Computed values

## rhombohedral PbCdSeTe (No. 160), pressure: 2 GPa
PET-OMat-S (machine-learned potential) results
remark: without LO-TO splitting
ω_max(Γ): 139 cm⁻¹

## tetragonal BaPbZrSnO6 (No. 99)
DFT (r2SCAN) results
remark: doubtful: it includes the strain energy of another functional's geometry
E_form: -2.63 eV/atom

## bcc titanium
optB86b-vdW results
mean density of states in a window of roughly ±0.2 eV centred on EF: 2.208 states/eV per atom
average Fermi velocity: 3.059 10⁵ m/s

## kagome LuMn6Sn6 (P6/mmm), spins ferromagnetic
DFT-PBE results
mean density of states in a window of roughly ±0.4 eV centred on EF: 0.578 states/eV per atom
spin polarization near EF: -17.40 %
maximum local spin moment: 2.332 Bohr magnetons
experimental value: LuMn6Sn6 (P6/mmm): ordered moment 2.14 μB (for Mn, 2 K, neutron diffraction)

## L12 lanthanum tristannide
DFT (r2SCAN) results
average Fermi velocity: 6.558 10⁵ m/s

## monoclinic MgCd3Zn2O6 (No. 8)
PBEsol+U results
electron band mass: 0.13 m_0

## trigonal CrMnSeTe (No. 156)
DFT-PBEsol results
remark: doubtful: the run may have ended in a false, metastable or unconverged electronic or spin state
E_form: 0.08 eV/atom

## rhombohedral InAlO3 (No. 161), (0001) in-plane biaxial strain of -2%
GLLB-SC results
calculated E_gap: 4.79 eV

## In3GaN4 (Pm), +1% uniaxial strain along [010]
DFT-PBEsol results
ΔE vs. the undeformed cell: 0.722 meV per atom
applied uniaxial stress (σ > 0 for tension): 1.631 GPa

## Sn5Se2Te3 (R-3m), -1.2% uniaxial strain along [0001]
DFT (LDA) results
average volume per atom: 28.8 Å^3/atom

## orthorhombic BST50 (No. 38), (010) in-plane biaxial strain of +0.5%
rigid-ion Morse (force field) results
remark: doubtful
average volume per atom: 12.5 Å^3/atom

## GaAsSe2Te, nanosheet, in the ScAsSe2Te lattice
DFT-PBE results
remark: doubtful
conduction band minimum below the vacuum level: 5.29 eV

## aktashite (Cu6Hg3As4S12), +1.5% uniaxial strain parallel to [0001]
DFT-PBE results
mean lateral strain ε_lat: -0.378 %

## orthorhombic AlBP2 (No. 38)
r²SCAN+rVV10 results
calculated E_gap: 0.00 eV

## cubic KTlCr2F6 (No. 225), (001) in-plane biaxial strain of +1%
MACE-MPA-0 (machine-learned potential) results
remark: doubtful: this method may have relaxed the cell to another structure than the given one
average volume per atom: 16.0 Å^3/atom

## rock-salt lead telluride (No. 225)
DFT (r2SCAN) results
calculated E_gap: 1.09 eV
experimental value: band gap 0.31 eV (rock salt, 300 K)

## ScInN2 (P4/mmm), -1.5% uniaxial strain along [001]
optB88-vdW results
remark: doubtful: the gap is so narrow that the bands may be inverted
hole effective mass (harmonic mean over directions): 0.593 m_0

## cubic ruthenium (No. 225)
DFT-PBEsol results
elastic tensor component C44: 273.4 GPa
isotropic Poisson ratio (VRH): 0.245
vL (polycrystal): 7.007 km s⁻¹
shear sound speed (polycrystalline): 4.071 km s⁻¹
Debye characteristic temperature from elastic data: 566.6 K
experimental value: Ru (P63/mmc): Debye temperature 555 K (compiled low-temperature limit); Ru (hcp, P63/mmc): Poisson's ratio 0.25, longitudinal speed of sound 6530 m/s, or 6.53 km/s (293 K), transverse speed of sound 3740 m/s

## In2SbAs (F-43m)
DFT-PBEsol results
E_form: -0.12 eV/atom

## trigonal tellurium (No. 152), (10-10) in-plane biaxial strain of -0.5%
DFT (LDA) results
remark: doubtful: the gap is so narrow that the bands may be crossed or inverted
calculated minimum direct band gap: 0.066 eV
experimental value: unstrained Te (P3121): band gap 0.33 eV (0 K, direct)

## cubic gallium nitride
PET-OMat-S+D3(BJ) (machine-learned potential) results
calculated Vickers hardness (empirical relation): 16.22 GPa
vL (polycrystal): 7.255 km s⁻¹
shear sound speed (polycrystalline): 4.218 km s⁻¹
Debye characteristic temperature from elastic data: 617.0 K
experimental value: Knoop hardness 1830 kgf/mm², or 17.95 GPa (zincblende); GaN (P63mc): longitudinal speed of sound 7.8 km/s (from the single-crystal elastic constants), transverse speed of sound 4.444 km/s (single crystal, average of measured single-crystal elastic constants); GaN (wurtzite, P63mc): Debye temperature 600 K

## cubic HfVMnOs (No. 216)
SevenNet-0 (machine-learned potential) results
remark: without LO-TO splitting
ω_max(Γ): 165 cm⁻¹

## cubic GeTiO4 (No. 216), (001) in-plane biaxial strain of -1.5%
PET-OMat-S (machine-learned potential) results
ΔE vs. the undeformed cell: 2.283 meV per atom
half-trace of the in-plane stress tensor (compression negative): -1.041 GPa

## C, sheet, +3% uniaxial strain along a shortest lattice vector, other dimensions held
DFT-PBE results
ΔE vs. the undeformed cell: 22.77 meV per atom
uniaxial stress (tension positive): 9.797 N/m

## tetragonal Cu2TlTe2 (No. 139)
MACE-MPA-0 (machine-learned potential) results
average volume per atom: 25.6 Å^3/atom

## monoclinic SnSiGe (No. 8), +1.6% biaxial strain parallel to (100), zero out-of-plane strain
DFT-PBE results
remark: without LO-TO splitting
ω_max(Γ): 364 cm⁻¹

## tetragonal cadmium oxide (No. 129), in the SnO lattice
DFT (LDA) results
mean density of states in a window of roughly ±0.2 eV centred on EF: 0.628 states/eV per atom

## trigonal sodium tetrachloroindate (No. 156)
LDA+SOC results
remark: doubtful
hole effective mass (harmonic mean over directions): 2.095 m_0

## hexagonal Li6PBi (No. 187), (0001) in-plane biaxial strain of -1.5%
DFT-PBEsol results
remark: without LO-TO splitting
ω_max(Γ): 503 cm⁻¹

## Mn3AuZn2 (P-3m1)
DFT (LDA) results
calculated E_gap: 0.00 eV

## tetragonal palladium(II) selenide (No. 84), -2% uniaxial strain parallel to [100]
DFT-PBEsol results
calculated E_gap: 0.00 eV
experimental value: unstrained PdSe (P42/m): band gap 0.2 eV (thermal gap)

## Ta2O5 (Cmmm), +0.75% biaxial strain in the (001) plane
DFT-PBE results
largest O–ligand distance in the first coordination shell: 2.245 angstrom
strain perpendicular to the (001) plane: -0.082 %